First-principles data

the LaO2(010) surface in Amm2 (7.4 Å slab) was studied in TM, where its EA equals 2.17 eV. In the lab, AlSb (F-43m) shows a volume of 28.86 Å³/atom (diffraction). Within HSE06 hybrid DFT, AlSb in P4_2/mnm is found to have an atomic volume of 30.9 Å³ per atom. Within PBEsol+DMFT, the FeKMo2O8(10-10) surface in P-3m1 (14.8 Å slab) is found to have a largest lasting magnetic moment of any d shell in the paramagnetic regime of 4.664 μ_B and a largest instantaneous d-electron local moment of 4.699 μ_B. the TaTi8(110) surface in I4/mmm (12.2 Å slab) was studied in r2SCAN meta-GGA, where its mean nearest-neighbour (NN) spacing equals 2.823 Å, its distance between the top and bottom atomic planes of the slab equals 10.06 Å and its min. internuclear distance equals 2.776 Å. Within WC, Cd2S3Se2Zn3 in Imm2 is found to have a me* of 0.11 m_0. A neutral Ir monovacancy (V(Ir)) (site 3 of 3) in InIr4Sb3Sr2 in P-4m2 (40-atom supercell) was studied in HSE06 hybrid DFT, where its density of states within about 0.4 eV of the Fermi energy equals 0.412 states/eV per atom. Within DFT-LDA, a neutral Cl monovacancy (V(Cl)) (site 2 of 3) in Cl5IRu2 in Amm2 (supercell size: 32 atoms, reference: pure elements) (remark: doubtful: it includes the strain energy of another functional's geometry) is found to have a ΔEf of 3.49 eV. Within rev-vdW-DF2, As2Ga3InSb2 in Cmm2 (remark: doubtful: it includes the strain energy of another functional's geometry) is found to have an enthalpy of formation of -0.14 eV per atom.